Simulation summary

| Compound | Space group | Case | measured | Theory | Result |
|---|---|---|---|---|---|
| LuScZnIn | I4/mmm | +3% equibiaxial strain in (110) | - | HISS+SOC | DOS within ~0.2 eV of EF 0.496 states/eV per atom; strain energy 10.07 meV/atom; direction-averaged in-plane stress σip (positive for tension) 2.527 GPa |
| PdGa2 | Fm-3m | - | - | HSE06 | DOS within ~0.2 eV of EF 0.303 states/eV per atom; average vF 13.51 10⁵ m/s |
| Ba2Cu3P | Pmm2 | - | - | r2SCAN | DOS within ~0.2 eV of EF 0.413 states/eV per atom; intraband plasma frequency ωp (isotropic average) 3.355 eV; (ρλ)_avg over directions 22.73 10⁻¹⁶ Ω m² |
| antiperovskite Co4N | - | +2% [111] uniaxial strain | Co4N (Pm-3m): ordered moment = 1.75 μB (film, for Co, 17 K, polarised neutron reflectivity at 0.5 T) | rSCAN | DOS within ~0.2 eV of EF 0.879 states/eV per atom; spin polarisation in the vicinity of the Fermi level -77.28 %; largest single-site spin moment (m_max) 2.080 μB |